rigid-ion Morse (force field) gives Sr3ZrTi2O9 (P4/mmm) (+3% biaxial strain in the (001) plane) a V/N of 13.5 Å3/atom.
DFT (LDA) gives SnMoS$_4$ (P-6m2) a V/N of 18.9 Å3/atom.
PBE+D3(BJ) gives As2Se3 (C2/m) a V/N of 22.8 Å3/atom. Experimentally, it has a volume of 23.13 Å³/atom (diffraction).
PET-MAD-S 1.6 (machine-learned potential) gives MgSnGe$_2$N$_4$ (Cm) (at 10 GPa) a V/N of 12.3 Å3/atom.